Calculations on the (010) surface of Hf3BN2 [Immm] with RPBE (remark: on (010), next to B and Hf, at a higher saddle than the lowest, with the bond at 1.30 Å) yield a transition-state energy ETS for dissociative adsorption of N2 with the RPBE functional of 1.315 eV.
In the lab, CuSbS2 (Pnma) shows a band gap of 1.5 eV (approximate). Calculations on chalcostibite CuSbS2 [Pnma, no. 62] with DFT-HSE06 yield a calculated bandgap energy of 1.7 eV.
With the study of doping limits (r2SCAN, against HSE06's band edges), we obtain for MoSc2O6 [P42/mnm, no. 136] an n-type dopability limit below the conduction-band minimum (CBM) of 0.16 eV and an EF − EV at the p-type doping limit of 1.80 eV.
With r2SCAN+rVV10, we obtain for Cs5P2I2 [Cmce] (remark: the magnetic order is undecided) a net spin moment of 0.1 μB per atom.
With the study of a defect (r2SCAN, against HSE06's band edges, with one trapped carrier's self-interaction removed), we obtain for Na_Sr in brownmillerite-type In2Sr2O5 an E_form (mid-gap Fermi level, growth conditions favoring the defect) of 0.87 eV.
Calculations on V2TiO4 [C2/m, no. 12] with r2SCAN+rVV10 yield a net spin moment of 0.0 μB per atom.
With DFT-r2SCAN, we obtain for GaBiO3 [R3c, no. 161] a r2SCAN high-frequency relative permittivity of 5.54.
In the lab, SnBi2Te4 (R-3m) shows a bulk modulus of 35 GPa (synchrotron powder XRD in a diamond anvil cell). Calculations on SnBi2Te4 [R-3m, no. 166] with r2SCAN+rVV10 yield an incompressibility of 31 GPa.